GGA-PBEsol gives Lu2Mn3NiSi4 [C222] a mass per unit volume of 7.874 g/cc, a ⟨dNN⟩ of 2.424 angstrom, a unit-cell parameter a of 5.398 angstrom, a unit cell dimension b of 9.925 angstrom, a unit-cell parameter c of 5.399 angstrom and a ⟨dNN⟩ (Si site, 5-fold coordination) of 2.319 angstrom.
vdW-DF predicts that Al5GaNi2Ru4 [I4/mmm] has an electronic density of states near the Fermi level (within about 0.4 eV) of 0.562 states/eV per atom.
HSE gives CaTi2Ir2 [I4/mmm] a formation energy from the elements of -0.79 eV/atom.
RPA@r2SCAN predicts that GeSnTe2 [Pm] (remark: doubtful: it includes the strain energy of another functional's geometry) has an enthalpy of mixing ΔH_mix from the R3m end members GeTe and SnTe of 18.50 meV/atom.
GGA-PBEsol predicts that HfNW2 [Cmmm] has an electronic density of states near the Fermi level (within about 0.2 eV) of 0.707 states/eV per atom, an average vF of 3.542 10⁵ m/s, a ħω_p (directional average) of 4.921 eV and a product of resistivity and electron mean free path, averaged over directions of 9.838 10⁻¹⁶ Ω m².
r²SCAN predicts that Al2GaIn2N5 [I-4m2] has an electron band mass of 0.17 m_e.
Stillinger-Weber (force field) predicts that CdHg2S3TeZn [Amm2] (remark: without LO-TO splitting) has a maximum zone-center phonon frequency (no LO-TO splitting) of 406 1/cm.
r2SCAN+SOC predicts that AlGaN2Ti4 [P-6m2] has a formation energy from the elements of -1.32 eV/atom.
r²SCAN predicts that O2Zn [Pa-3] (-0.5% biaxial strain parallel to (110)) has an elastic strain energy of 0.414 meV/atom and an average in-plane normal stress (+ tensile, − compressive) of -1.380 GPa.
LDA predicts that AlGa2InP4 [P-4m2] has a calculated lowest direct band-gap energy E_dir of 1.324 eV.
MS2 gives Al5Mo3 [Cmmm] a formation energy from the elements of -0.15 eV/atom.
r²SCAN gives Ga2PoS4 [I4/m] a calculated lowest direct band-gap energy E_dir of 2.338 eV.
r²SCAN predicts that Cd2Se3Zn [P3m1] (ε_[0001] = -2%, uniaxial) (remark: without LO-TO splitting) has a maximum zone-center phonon frequency (no LO-TO splitting) of 235 1/cm.
GGA-PBEsol predicts that PtTeSe [P3m1] (remark: doubtful: it relaxed to a cell whose proportions differ from the given one's by over 8%) has a V/N of 21.9 Å^3/atom.
GW (G0W0@PBE) predicts that CsHO [Cmc21] ((001) biaxial strain, ε∥ = +3%, ε⊥ = 0) has a calculated energy band gap of 5.72 eV.
BEEF-vdW predicts that Au4Mn [I4/m] has a V/N of 18.0 Å^3/atom.
r2SCAN+SOC gives MgZnAl [Imma] an electronic density of states near the Fermi level (within about 0.2 eV) of 0.355 states/eV per atom.
r²SCAN gives SrRuO3 [I4/mcm] (-1% uniaxial strain along [001]) an average lateral strain of 0.308 %.
HSE predicts that B2Ga2NSr [I4/mmm] has a calculated energy band gap of 0.00 eV.
r2SCAN+D3(BJ)-ATM predicts that Bi2BrLaO4 [P4/mmm] (+1.6% strain along [100], no Poisson relaxation) has a total (electronic + ionic) dielectric constant of 36.6.
rev-vdW-DF2 predicts that BaAgSn [P63/mmc] has a V/N of 33.0 Å^3/atom.
r²SCAN predicts that MgCu2SiS4 [I-42m] has a V/N of 18.6 Å^3/atom. In the lab, MgCu2SiS4 (Pmn21) shows a volume of 18.83 Å³/atom (293 K, diffraction).
r2SCAN+D3(BJ)-ATM predicts that Ba2BiNbO6 [R-3] (-1% biaxial strain parallel to (0001)) has an elastic strain energy of 2.300 meV/atom and an average in-plane normal stress (+ tensile, − compressive) of -2.339 GPa.
r²SCAN gives CsLaO2 [R-3m] a minimum optical phonon frequency ω_min at the Γ point (imaginary modes negative) of 45.16 1/cm, an average lattice thermal conductivity at room temperature of 3.827 W/(m·K), a κL perpendicular to c at room temperature of 4.535 W/(m·K), a c-axis lattice thermal conductivity at room temperature of 2.412 W/(m·K) and an average κL at room temperature (isotopically pure) of 3.827 W/(m·K).
GFN1-xTB (tight binding) gives Ge3Si2 [R-3m] (+1.5% biaxial strain in the (0001) plane) a V/N of 23.8 Å^3/atom.
PET-MAD-S 1.6 (machine-learned potential) predicts that CdMgTe2 [P-4m2] (+1.5% biaxial strain parallel to (001)) has a V/N of 34.7 Å^3/atom.
GGA-PBEsol predicts that Nb5O12TaZr2 [P1] (remark: doubtful) has a total (electronic + ionic) dielectric constant of 15.1.
r²SCAN gives AlP [P42/mnm] (+3% biaxial strain parallel to (100)) a minimum optical phonon frequency ω_min at the Γ point (imaginary modes negative) of 62.67 1/cm, an average ε∞ of 7.239 and a n∞ (orientational average) of 2.691. Measurements on unstrained AlP (F-43m) find an electronic permittivity of 7.54. Measurements on unstrained AlP (zincblende, F-43m) find a refractive index of 3 (300 K).
r²SCAN predicts that Ga2O3 [Pbcn] (+1% biaxial strain parallel to (010)) has a minimum optical phonon frequency ω_min at the Γ point (imaginary modes negative) of 137.2 1/cm.
HSE gives half-Heusler RhSnTa (+4.5% biaxial strain parallel to (001)) a calculated lowest direct band-gap energy E_dir of 1.506 eV.
HSE06+D3(BJ) gives GaIn3SSe3 [Cm] (ε_[001] = +1%, uniaxial) (remark: without LO-TO splitting) a maximum zone-center phonon frequency (no LO-TO splitting) of 297 1/cm.
AM05 gives Cu4PdZr [F-43m] a V/N of 13.2 Å^3/atom.